{"compound": "beta-gallium(II) sulfide", "space_group": "P6_3/mmc, #194", "system": "free-standing 2D crystal, 2 layers", "expt.": "GaS (2H hexagonal, P63/mmc): band gap = 2.7 eV (few layers, 5 layers, spectroscopic imaging ellipsometry)", "method": "PBE+D3(BJ)", "calculated bandgap [eV]": 2.1}
{"compound": "GaAl5N6", "system": "slab cut parallel to the (10-10) plane, about 9 Å thick ({11-20} on the underlying hexagonal axes), with Sc for the outermost Al", "method": "HSE06", "calculated bandgap [eV]": 2.9}